When AlN3Ti4 (P6_3/mmc) is calculated with optB88-vdW, the unit-cell edge length a is 2.991 Å and the lattice parameter c is 23.409 Å. Experimentally, it has a = 2.99, c = 23.37 Å.

When A15 vanadium-gallium (Pm-3n) is calculated with AM05, the unit-cell edge length a is 4.719 Å. In the lab, it shows a = 4.815 Å (Cr3Si type (A15)).

We ran r2SCAN+rVV10 on GdPt (Pnma) and found that its unit-cell edge length a is 7.118 Å, its b is 4.479 Å and its lattice parameter c is 5.586 Å. As measured, GdPt (Pnma) has a = 7.164, b = 4.458, c = 5.574 Å (diffraction, on the paper's own axes).

When hexagonal GeMn3 (P6_3/mmc) is calculated with LDA, the unit-cell edge length a is 5.020 Å and the lattice parameter c is 4.073 Å. In the lab, GeMn3 (P63/mmc) shows a = 5.36, c = 4.32 Å (hexagonal DO19).

When CoNb2O6 (Pbcn) is calculated with r2SCAN, the unit-cell edge length a is 14.108 Å, the b is 5.724 Å and the lattice parameter c is 5.032 Å. Experimentally, it has a = 14.134, b = 5.702, c = 5.038 Å (orthorhombic columbite, 2.5 K, Pbcn setting, diffraction, on the paper's own axes).

When BiTeCl (P63mc) is calculated with PBEsol, the unit-cell edge length a is 4.231 Å and the lattice parameter c is 12.683 Å. Experimentally, it has a = 4.241 Å.

When La2S5Zr (Pnma) is calculated with r2SCAN+rVV10, the unit-cell edge length a is 11.498 Å, the b is 8.225 Å and the lattice parameter c is 7.402 Å. In the lab, it shows a = 11.478, b = 8.201, c = 7.38 Å (100 K, diffraction, on the paper's own axes).

We ran rVV10 on stannite copper zinc tin selenide and found that its unit-cell edge length a is 5.800 Å and its lattice parameter c is 11.605 Å. In experiments on Cu2ZnSnSe4 (I-42m), a = 5.681, c = 11.34 Å (stannite, 300 K).

When C15 YIr2 (Fd-3m) is calculated with LDA, the unit-cell edge length a is 7.444 Å. In the lab, it shows a = 7.518 Å (C15).

When α-titanium (P6_3/mmc) is calculated with PBE, the unit-cell edge length a is 2.939 Å and the lattice parameter c is 4.650 Å. Measurements on Ti (P63/mmc) find a = 2.95, c = 4.681 Å (α (hcp), XRD).

When CoTa2O6 (P42/mnm) is calculated with B3LYP, the unit-cell edge length a is 4.786 Å and the lattice parameter c is 9.223 Å. In the lab, CoTa2O6 (P42/mnm) shows a = 4.736, c = 9.173 Å (powder X-ray diffraction at room temperature).

We ran BLYP on Ca2CuO3 (dicalcium cuprate) (Immm) and found that its unit-cell edge length a is 3.331 Å, its b is 3.865 Å and its lattice parameter c is 12.297 Å. In experiments on Ca2CuO3 (Immm), a = 3.259, b = 3.779, c = 12.239 Å (diffraction, on the paper's own axes).

When full-Heusler MnRu2Si is calculated with revPBE, the unit-cell edge length a is 5.934 Å. When MnRu2Si (Fm-3m) is measured, a = 5.887 Å (powder).

When ZrCl4 (zirconium chloride) (P2/c) is calculated with vdW-DF3-opt2, the unit-cell edge length a is 6.271 Å, the b is 7.322 Å, the lattice parameter c is 6.188 Å and the beta is 109.01 deg. Experimentally, ZrCl4 (P2/c) has a = 6.361, b = 7.407, c = 6.256 Å (X-ray diffraction, on the paper's own axes).

We ran rVV10 on BaSn5 (P6/mmm) and found that its unit-cell edge length a is 5.485 Å and its lattice parameter c is 7.242 Å. Experimentally, it has a = 5.37, c = 7.097 Å (hexagonal, single crystal, 300 K, single-crystal X-ray diffraction).

When anti-CdI2-type ditantalum carbide is calculated with PBEsol, the unit-cell edge length a is 3.095 Å and the lattice parameter c is 4.922 Å. When it is measured, a = 3.091 Å (α, hexagonal).